DFT results

With PBE0@PBE, we obtain for Mo₃WSe₂Te₆ [P-6m2, No. 187] (+2.25% shear strain between [11-20] and [1-100]) a computed bandgap energy of 1.44 eV. With PBEsol, we obtain for Ga₂RbCsBrCl₅ [Imm2, No. 44] a computed bandgap energy of 1.12 eV. With r²SCAN, we obtain for Ru₉Nb₂Ta [Cmmm, No. 65] (+1.6% biaxial strain in the (100) plane) a computed bandgap energy of 0.00 eV. With PBEsol, we obtain for scandium tantalate (ScTaO₄) [P-4m2, No. 115] (at 2.5 GPa) a computed bandgap energy of 2.62 eV. Calculations on zinc-blende Sn₀.₅Ge₀.₅ with LAK yield a computed bandgap energy of 0.00 eV. With rSCAN, we obtain for Mo₃Se₄Te₂ [P-3m1, No. 164] a computed bandgap energy of 0.00 eV. With r²SCAN, we obtain for PbCd₃S₃Se [P3m1, No. 156] a computed bandgap energy of 1.50 eV. Calculations on tellurium-I (+1.5% shear strain between [1-100] and [0001]) with LDA (remark: doubtful: the gap is so narrow that the bands may be crossed or inverted) yield a computed bandgap energy of 0.02 eV. As measured, unstrained Te (hexagonal, P3121) has a band gap of 0.33 eV. Calculations on cubic aluminum fluoride with PW91 yield a computed bandgap energy of 7.70 eV. In the lab, AlF3 (R-3c) shows a band gap of 11.0 eV (approximate value). With PBE+D3(BJ), we obtain for VW₃S₈ [Pmm2, No. 25] (+3.6% shear strain between [001] and [100]) a computed bandgap energy of 0.00 eV. Calculations on LaPb2NbO6 [Amm2] (+0.75% biaxial strain in the (001) plane) with HSE06@PBE yield a computed bandgap energy of 3.97 eV. With AM05, we obtain for vacancy-ordered double perovskite rubidium hexachlorostannate (+3% uniaxial strain along [110], other dimensions held) a computed bandgap energy of 2.33 eV. Experiment gives unstrained Rb2SnCl6 (Fm-3m) an optical gap of 4.42 eV (powder, diffuse reflectance).